Computed values

| compound | symmetry | system | theory | remark | result | experiment |
|---|---|---|---|---|---|---|
| Pt | - | +1.5% biaxial strain in the (111) plane | MEAM (force field) | - | atomic volume 15.2 A^3/atom | unstrained Pt (Fm-3m): volume = 15.09 Å³/atom (diffraction) |
| ZnCd₂Al₂Se₆ (zinc cadmium aluminum selenide) | #1 | - | r2SCAN | - | ΔE_f -0.88 eV per atom | - |
| TlGaCl₅F | #1 | - | r2SCAN | - | total (electronic + ionic) dielectric constant 18.5 | - |
| BaSr2CaSe4 | P2/m | -3% uniaxial strain along [100] | LDA | - | theoretical electronic band gap 1.81 eV | - |
| Mg₅ZnS₂Te₄ | #156 | +2.4% biaxial strain in the (0001) plane, other dimensions held | HSE06 | - | theoretical electronic band gap 2.45 eV | - |
| La-Au-Cd compound LaAu₂Cd₂ | #139 | - | r2SCAN | - | product of resistivity and electron mean free path along the c direction 14.06 10⁻¹⁶ Ω m² | - |
| InGaAl₂Sb₄ (indium gallium aluminum antimonide) | #156 | - | r2SCAN | - | lowest q = 0 optical phonon frequency ν_opt (minus sign if imaginary) 33.48 cm-1; κ_l,avg (300 K) 16.55 W/(m·K); κ_L perpendicular to c at 300 K 19.21 W/(m·K); lattice thermal conductivity in the c direction at 300 K 11.24 W/(m·K); average lattice thermal conductivity of the isotopically pure crystal at 300 K 16.82 W/(m·K) | - |
| Ba₄Au₂AsP | #10 | - | r2SCAN | - | atomic volume 37.4 A^3/atom | - |
| Li₂TiO₃ (lithium titanium oxide) | #44 | - | HSE06 | - | theoretical electronic band gap 4.08 eV | - |
| KAg₃HfSe₄ (potassium silver hafnium selenide) | #215 | - | r2SCAN+D3(BJ)-ATM | - | ΔE_f -0.81 eV per atom | - |
| RbNaIn₂Br₄ (rubidium sodium indium bromide) | #10 | - | EV93 | - | electron effective mass m* 0.47 mₑ | - |
| Ba₂Sr₂Ti₂Se₅S₃ | #1 | - | SCAN+rVV10 | doubtful | directional harmonic mean hole mass ⟨1/m_h*⟩⁻¹ 1.293 mₑ | - |
| stannite CuMn₂InSe₄ | - | -2.25% biaxial strain in the (001) plane, other dimensions held | AM05 | - | theoretical E_g^dir 0.953 eV | - |
| Ga₂AlBN₄ | #111 | - | r2SCAN | - | atomic volume 9.6 A^3/atom | - |
| CsRbLi₂I₄ (cesium rubidium lithium iodide) | #44 | +1% biaxial strain in the (100) plane | HSE06 | - | theoretical electronic band gap 4.60 eV | - |
| Mo-W compound Mo₃W | #223 | on the lattice of Ta3W | PBEsol | - | dimensionless electron–phonon coupling λ_el-ph 0.393; electron mean free path at 300 K 5.652 nm | - |
| CrGe₂ (chromium germanide) | #69 | - | LDA | - | atomic volume 13.0 A^3/atom | - |
| PbSn₄Se₅ (lead tin selenide) | #12 | - | LDA | - | atomic volume 25.9 A^3/atom | - |
| Ba2IrH5 | I4mm | - | MACE-MPA-0 (machine-learned potential) | without LO-TO splitting | highest Γ-point phonon frequency 1845 cm-1 | - |
| Hf2Si | I4/mcm | - | LDA | - | average DOS within approximately ±0.2 eV of the Fermi level 0.410 states/eV per atom | - |
| Zn₃Al₂S₅Se | #146 | -1.5% biaxial strain in the (0001) plane, other dimensions held | WC | - | theoretical electronic band gap 2.33 eV | - |
| Ge₆SiC | #156 | +1.5% biaxial strain in the (0001) plane, other dimensions held | PET-OMAD-S (machine-learned potential) | - | strain-induced change in total energy 4.879 meV/atom; avg. in-plane stress (+ = tension) 2.576 GPa | - |
| rhombohedral LaFeO3 | R-3c | +2.4% biaxial strain in the (0001) plane | LDA | - | magnetic moment 0.68 Bohr magnetons per atom | unstrained LaFeO3 (orthorhombic perovskite, Pnma): saturation moment per atom = 0.0088 μB (single crystal, in a saturating field, weak ferromagnetic moment of canted antiferromagnet, bulk) |
| TiAgF6 | P-1 | +0.5% biaxial strain in the (001) plane | HISS | without LO-TO splitting | highest Γ-point phonon frequency 684 cm-1 | - |